Y2CoGa8 (P4/mmm): calculated and measured properties

Debye temperature. Calculations give 351 K with r2SCAN. Experiment gives 349 K (tetragonal, single crystal, calorimetric, heat capacity).

Lattice constant a. Calculations give 4.124 Å with LDA, 4.201 Å with r2SCAN and 4.245 Å with PBE. In the lab it is 4.226 Å (Ho2CoGa8 type).

Lattice constant c. Calculations give 11.15 Å with PBE, 11.06 Å with r2SCAN and 10.86 Å with LDA. Experiment gives 11.04 Å (Ho2CoGa8 type).